Simulation summary

| crystal | space group | experiment | functional | cell volume per atom [Å^3/atom] |
|---|---|---|---|---|
| Nb2Co2GaSb | I-42d | - | r²SCAN | 16.4 |
| Ta3Mo5 | Amm2 | - | r²SCAN | 16.4 |
| MgCdZn2Te4 | I-4 | - | LDA | 30.2 |
| Hg2Ge2P3As | C2 | - | revPBE0 | 23.3 |
| AlBP2 | Pmn21 | - | PET-OMat-S (machine-learned potential) | 15.9 |
| LuGeS | P4/nmm | - | HSE06 | 19.9 |
| Na2LiAg3C6 | R32 | - | HSE06 | 20.5 |
| cubic KTaO3 | - | volume 12.69 Å³/atom (298 K, diffraction) | LDA | 12.4 |
| HfGeO4 | I-4m2 | HfGeO4 (I41/a): volume 10.34 Å³/atom (diffraction) | PET-MAD-S 1.6 (machine-learned potential) | 12.3 |
| CaMn2P2 | P-3m1 | - | PBEsol | 16.1 |
| CuAl3P2Se2 | P-4m2 | - | r²SCAN+rVV10 | 20.9 |
| Nb2WCN2 | Pm | - | LDA | 10.5 |
| SrMgZn2 | R3m | - | r²SCAN | 25.4 |
| CuS | F-43m | CuS (P63/mmc): volume 17.04 Å³/atom (diffraction) | HSE06 | 17.5 |
| TaW7 | P4/mmm | - | r²SCAN | 16.1 |
| Ca2RhPt3 | R-3m | - | PET-OMat-S (machine-learned potential) | 18.7 |